DFT results

We ran GGA-PBEsol on tellurium replacing selenium in monoclinic AsP2SeY4 (space group P2/m) (1 in 4) and found that its density of electronic states g(E) within roughly 0.4 eV on either side of the Fermi level is 0.231 states/eV per atom.

We ran r²SCAN on trigonal Cu2Mg3Rh (space group P-3m1) and found that its density of electronic states g(E) within roughly 0.4 eV on either side of the Fermi level is 0.393 states/eV per atom.

When γ′-AlPt3 is calculated with MS1, the density of electronic states g(E) within roughly 0.4 eV on either side of the Fermi level is 0.511 states/eV per atom.

We ran BEEF-vdW on tetragonal Ag2AsS4Zn (space group I-4) and found that its density of electronic states g(E) within roughly 0.4 eV on either side of the Fermi level is 0.306 states/eV per atom.

When orthorhombic CeGe2InLa (space group Cmmm) is calculated with GGA-PBEsol, the density of electronic states g(E) within roughly 0.4 eV on either side of the Fermi level is 2.042 states/eV per atom, the spin polarization near E_F is 41.44 %, the maximum local spin moment is 0.557 μB and the La2InGe2–Ce2InGe2 mixing energy (P4/mbm endmembers as reference) is 7.603 meV atom⁻¹.

We ran r2SCAN+D3(BJ)+SOC on 6R-tantalum disulphide and found that its density of electronic states g(E) within roughly 0.4 eV on either side of the Fermi level is 0.502 states/eV per atom.

We ran LDA on Li substituting for Ta in Ta2N (space group P-31m) (1 in 18) and found that its density of electronic states g(E) within roughly 0.4 eV on either side of the Fermi level is 0.330 states/eV per atom.

We ran r²SCAN on tin replacing antimony in triclinic Hf3Sb (space group P1) (1 in 8) and found that its density of electronic states g(E) within roughly 0.4 eV on either side of the Fermi level is 0.627 states/eV per atom.

When Sb substituting for Sn in MgTi4SnC2 (space group P-6m2) (1 in 4) is calculated with HSE, the density of electronic states g(E) within roughly 0.4 eV on either side of the Fermi level is 0.360 states/eV per atom.

We ran r2SCAN+SOC on niobium replacing tantalum in tetragonal TaW7 (space group P-4m2) (1 in 4) and found that its density of electronic states g(E) within roughly 0.4 eV on either side of the Fermi level is 0.458 states/eV per atom.

We ran BEEF-vdW on Mg11AuZn2Ga2 (space group P1) (middle pair) and found that its density of electronic states g(E) within roughly 0.4 eV on either side of the Fermi level is 0.374 states/eV per atom.

When chlorine replacing oxygen (4-fold site) in monoclinic La2Ni2O5 (space group C2/c) (1 in 20) is calculated with GGA-PBEsol (remark: doubtful: the moment doesn't fit the electron count, so bands are partly filled on this k-mesh), the density of electronic states g(E) within roughly 0.4 eV on either side of the Fermi level is 0.268 states/eV per atom, the spin polarization near E_F is -40.23 %, the total magnetic moment per cell is 4.763 μB and the maximum local spin moment is 0.942 μB.

When orthorhombic Nb13Ti3 (space group Amm2) is calculated with HSE, the density of electronic states g(E) within roughly 0.4 eV on either side of the Fermi level is 1.176 states/eV per atom.

We ran GGA-PBEsol on tetragonal GaPdRuZr (space group I-4m2) and found that its density of electronic states g(E) within roughly 0.4 eV on either side of the Fermi level is 0.343 states/eV per atom.

When Sc4Sb3Se (space group Pmm2) is calculated with LDA, the density of electronic states g(E) within roughly 0.4 eV on either side of the Fermi level is 0.409 states/eV per atom.

We ran HSE on tetragonal AgGa3Sr2Zn4 (space group P-4m2) and found that its density of electronic states g(E) within roughly 0.4 eV on either side of the Fermi level is 0.345 states/eV per atom.

When triclinic Al3Cu2Ir2Ru3 (space group P-1) is calculated with r²SCAN, the density of electronic states g(E) within roughly 0.4 eV on either side of the Fermi level is 0.847 states/eV per atom.

When selenium replacing oxygen in A-site-ordered perovskite CaMn3O12V4 (1 in 24) is calculated with GGA-PBEsol, the density of electronic states g(E) within roughly 0.4 eV on either side of the Fermi level is 0.503 states/eV per atom, the spin polarization near E_F is 48.89 %, the total magnetic moment per cell is 37.51 μB and the maximum local spin moment is 3.711 μB.

We ran optB88-vdW on vanadium replacing niobium (site 2 of 2) in trigonal CMo2N3Nb2 (space group P3m1) (25% V) and found that its density of electronic states g(E) within roughly 0.4 eV on either side of the Fermi level is 0.469 states/eV per atom.

We ran r2SCAN+SOC on La2Pd6Sn (space group P-3) (remark: doubtful: the average over energy may be far from the value at the Fermi level itself, and can even change the other way) and found that its density of electronic states g(E) within roughly 0.4 eV on either side of the Fermi level is 0.504 states/eV per atom.

When ErMg2 Laves phase is calculated with HSEsol, the density of electronic states g(E) within roughly 0.4 eV on either side of the Fermi level is 0.789 states/eV per atom, the spin polarization near E_F is 12.68 % and the maximum local spin moment is 3.184 μB. Measurements on ErMg2 (P63/mmc) find an ordered moment of 7.6 μB (for Er, 3.7 K, neutron powder diffraction).

We ran HSE12s on scandium replacing zirconium in rhombohedral CaP2Zr (space group R-3m) (1 in 7) and found that its density of electronic states g(E) within roughly 0.4 eV on either side of the Fermi level is 0.149 states/eV per atom.

We ran OFR2 on cadmium replacing hafnium in AlB2-type hafnium diboride (space group P6/mmm) (1 in 8) and found that its density of electronic states g(E) within roughly 0.4 eV on either side of the Fermi level is 0.126 states/eV per atom.

When cobalt replacing platinum (next to 3 In and 9 Pt) in hexagonal InPt5 (space group P-62m) (6.67% Co) is calculated with r2SCAN+rVV10, the density of electronic states g(E) within roughly 0.4 eV on either side of the Fermi level is 0.756 states/eV per atom, the spin polarization near E_F is -13.08 %, the total magnetic moment per cell is 3.321 μB and the maximum local spin moment is 2.313 μB.

When copper replacing iridium in monoclinic Bi2IrSc4 (space group C2/c) (1 in 4) is calculated with r²SCAN, the density of electronic states g(E) within roughly 0.4 eV on either side of the Fermi level is 0.579 states/eV per atom.

When a neutral interstitial hydrogen atom in monoclinic GaIr2 (space group P2/m) (24-atom cell) is calculated with r²SCAN, the density of electronic states g(E) within roughly 0.4 eV on either side of the Fermi level is 0.470 states/eV per atom.

When Ge substituting for Si (site 4 of 5) in RuNi4Si10 (space group R-3m) (3.33% Ge) is calculated with r²SCAN, the density of electronic states g(E) within roughly 0.4 eV on either side of the Fermi level is 0.238 states/eV per atom.

We ran r²SCAN on indium replacing zinc in trigonal As2AuLaZn (space group P3m1) (1 in 9) (remark: doubtful) and found that its density of electronic states g(E) within roughly 0.4 eV on either side of the Fermi level is 0.180 states/eV per atom.

We ran GGA-PBEsol on a neutral Pd-on-Ti antisite in TiRhPdCu (space group Pmmm) (32-atom cell) and found that its density of electronic states g(E) within roughly 0.4 eV on either side of the Fermi level is 0.395 states/eV per atom.

We ran HSE on hexagonal C3SiZr4 (space group P6_3/mmc) (remark: doubtful) and found that its density of electronic states g(E) within roughly 0.4 eV on either side of the Fermi level is 0.173 states/eV per atom.

We ran vdW-DF2 on a neutral Bi-on-Pd antisite (site 1 of 3) in Pd8In2Bi (space group P4/mmm) (33-atom cell) and found that its density of electronic states g(E) within roughly 0.4 eV on either side of the Fermi level is 0.311 states/eV per atom.

We ran r²SCAN on a neutral magnesium-on-aluminum antisite defect (site 1 of 4) in trigonal Al8LaMg3 (space group P3) (36-atom cell) and found that its density of electronic states g(E) within roughly 0.4 eV on either side of the Fermi level is 0.398 states/eV per atom.